Computed values

8H-ZnS (P6_3mc), -0.75% uniaxial strain along [0001] by DFT (PBE) => volume 20.0 Å³ per atom [experiment: unstrained ZnS (8-layer polytype, P63mc): volume 19.71 Å³/atom (diffraction)]
TiC2O6 (C222) by DFT (PBEsol) => volume 11.4 Å³ per atom
WO3 (Pm-3m), +0.8% biaxial strain in the (110) plane by DFT-LDA (remark: doubtful) => volume 13.5 Å³ per atom [experiment: unstrained WO3 (P21/c): volume 13.22 Å³/atom (diffraction)]
ZrHfO4 (P21212) by DFT (PBE) => volume 12.6 Å³ per atom
MoGaAs (I4mm), -0.8% biaxial strain in the (110) plane by DFT (PBEsol) => volume 14.7 Å³ per atom
HfMoSi (Pnma) by DFT (PBE) => volume 16.6 Å³ per atom
Li2FeO3 (Cmc2_1), -2% biaxial strain in the (100) plane by PET-OMat-S (machine-learned potential) (remark: doubtful) => volume 11.0 Å³ per atom
RuNiGeSi (Pm) by DFT (PBEsol) => volume 13.2 Å³ per atom
SrCaTi2O6 (P4/mmm) by LDA+U => volume 11.3 Å³ per atom
Cs3ScI6 (Fm-3m) by SevenNet-0 (machine-learned potential) => volume 55.2 Å³ per atom
LaIr3 (R-3m), at 12 GPa by vdW-DF-cx => volume 17.4 Å³ per atom
spinel ZnGa2O4 by GFN1-xTB (tight binding) => volume 11.7 Å³ per atom
w-AlN, -0.5% biaxial strain in the (0001) plane by DFT (PBE) => volume 10.6 Å³ per atom [experiment: unstrained AlN (P63mc): volume 10.43 Å³/atom (diffraction)]
GaAlN2 (P3m1), -0.8% biaxial strain in the (0001) plane by r2SCAN meta-GGA => volume 10.8 Å³ per atom
SnGe (P6_3mc) by GFN1-xTB (tight binding) => volume 28.3 Å³ per atom
In8N7P (Cm) by SevenNet-l3i5 (machine-learned potential) => volume 17.2 Å³ per atom